Calculated properties

## tetragonal CdSnAs2 (cadmium tin diarsenide) [P-4m2], neutral As monovacancy, supercell size: 32 atoms, reference: pure elements
PBEsol results
remark: doubtful
formation enthalpy: 1.32 eV

## tetragonal Zr2TiGa2 [P4/mbm]
PET-OMat-S (machine-learned potential) results
formation enthalpy: -0.50 eV atom⁻¹

## orthorhombic K2AgVSe4 [Fddd]
HISS results
calculated bandgap energy: 2.18 eV

## tetragonal Ti4AuZn [P4/mmm]
r2SCAN results
formation enthalpy: -0.29 eV atom⁻¹

## tetragonal TiVAl2 [I4/mmm], (100)-oriented surface, film 7.7 angstroms in thickness
PBEsol results
N(E) within ~0.2 eV of E_F: 0.748 states/eV per atom

## monoclinic La3BiIn4O12 [Pm]
LDA results
energy relative to the composition-weighted average of LaInO3 and BiInO3 in their Pnma forms: 1.623 meV per atom

## monoclinic BaTeO4 (barium tellurate) [P21/c], substitutional Se on the O site (site 3 of 4), substituted fraction x = 1/32
r²SCAN+D3(BJ)-ATM results
calculated largest eigenvalue gap in the neighborhood of the Fermi level: 2.768 eV
calculated energy gap between occupied and unoccupied states: 2.768 eV

## Na4SnSe4 [P-421c], (001) surface, 3.6 Å film
WC results
valence band maximum below the vacuum level: 5.55 eV

## rhombohedral Mg2Sc2Pt3 [R-3m]
PBEsol results
remark: without LO-TO splitting
highest Γ-point phonon frequency: 303 cm-1

## tetragonal CuMnTe2 [P-4m2], substitutional Cd on the Mn site, 25% Cd substitution
r2SCAN results
remark: doubtful: the smearing may have much effect on the result
net μ_spin per cell: 11.16 μB

## rhombohedral Mg2Sc2Ag3 [R-3m], (10-11)-oriented surface, film 8.1 angstroms in thickness
rev-vdW-DF2 results
N(E) within ~0.2 eV of E_F: 0.844 states/eV per atom

## CrOCl (chromium(III) oxide chloride), free-standing 2D crystal
r2SCAN results
valence band maximum below the vacuum level: 6.50 eV

## monoclinic Mg2V2O7 (magnesium pyrovanadate) [C2/m], (110)-oriented surface, film 5.0 angstroms in thickness
HISS results
calculated bandgap energy: 5.32 eV

## modified-fluorite ruthenia
PBEsol results
cell length a: 4.817 angstrom
lab value: a = 4.859 Å (time-of-flight neutron powder diffraction)

## orthorhombic InAlAsSb [Pmmn], (100)-oriented surface, film 22.5 angstroms in thickness
PBEsol results
work function Φ: 4.20 eV

## Au2Cu, (001) film, about 11 Å thick, with Pd for the outermost Au
HISS results
calculated bandgap energy: 0.00 eV

## MgZrSb, thin film exposing the (100) face, slab thickness of about 11 Å, indexed in the ordered cell, Mg atoms nearest the surface replaced with Cd
LDA results
N(E) within ~0.2 eV of E_F: 0.443 states/eV per atom

## cubic HfPdCuGa [F-43m], (110)-oriented surface, film 6.6 angstroms in thickness
r2SCAN results
mean NN distance: 2.647 angstrom
geometric slab thickness excluding atomic radii: 4.580 angstrom
minimum distance between any two atoms: 2.620 angstrom

## tetragonal Rh4Al [I4/m], substitutional Sn on the Al site, 25% Sn substitution
LDA results
N(E) within ~0.4 eV of E_F: 1.011 states/eV per atom

## monoclinic In6AlP3As4 [Cm], neutral P monovacancy (site 2 of 3), 42-atom supercell
PBEsol results
N(E) within ~0.4 eV of E_F: 0.409 states/eV per atom

## beta-magnesium molybdate [C2/m], substitutional Mn on the Mg site (site 2 of 2), substituted fraction x = 1/8
DD-RSH-CAM results
calculated largest eigenvalue gap in the neighborhood of the Fermi level: 6.852 eV
calculated energy gap between occupied and unoccupied states: 6.852 eV
net μ_spin per cell: 5 μB
largest on-site spin moment: 4.481 μB
lab value: MgMoO4 (C2/m): optical gap 4.97 eV (the energy at which the edge's Urbach tails converge, from 100 to 500 K, by optical absorption, on a single crystal)

## HfZrCoSi2 [C2/m], (010) surface, 7.7 Å film
r2SCAN results
mean NN distance: 2.428 angstrom
geometric slab thickness excluding atomic radii: 6.293 angstrom
minimum distance between any two atoms: 2.164 angstrom

## monoclinic Pd6Ag5Sn [P2/m], neutral Pd-on-Ag antisite defect (next to 4 Ag and 8 Pd), 24-atom supercell
r2SCAN results
N(E) within ~0.4 eV of E_F: 0.338 states/eV per atom

## Y2ScGa9 [P4/mmm], neutral Y interstitial, 24-atom cell
HSE06 results
N(E) within ~0.4 eV of E_F: 0.338 states/eV per atom

## monoclinic Fe2Co3Ni4 [C2/m], (001)-oriented surface, film 10.5 angstroms in thickness
HSE06 results
magnetic moment: 1.70 μB/atom

## KGdTe4 [P4/nbm]
HSE06 results
largest on-site spin moment: 7.103 μB

## 2H-niobium(IV) selenide, substitutional S on the Se site, substituted fraction x = 1/16
revTPSS results
remark: doubtful: the cells may differ in a second way, such as a distortion that only some of them made, so their differences needn't come from the stated change
N(E) within ~0.4 eV of E_F: 0.677 states/eV per atom

## trigonal TiTa2V3C3 [P3m1], substitutional N on the C site (site 2 of 3), 8.33% N substitution
r2SCAN results
cell length a: 2.989 angstrom
unit-cell parameter c: 14.14 angstrom
average bond length at the dopant site (6 nearest neighbors): 2.095 angstrom
relative change in volume per atom: -0.263 %

## monoclinic Ca3LaTi4O12 [Pm]
SG4 results
N(E) within ~0.4 eV of E_F: 0.210 states/eV per atom

## orthorhombic YNi4Si [Cmmm]
r2SCAN results
atomic volume: 13.3 A^3/atom

## monoclinic Cd2Zn3TeSSe3 [Pm]
PET-OMat-S (machine-learned potential) results
atomic volume: 26.5 A^3/atom

## cubic SiC2N4 [Pn-3m], substitutional Co on the C site, substituted fraction x = 1/16
HSE06 results
calculated energy gap between occupied and unoccupied states: 2.041 eV
net μ_spin per cell: 1 μB
largest on-site spin moment: 1.566 μB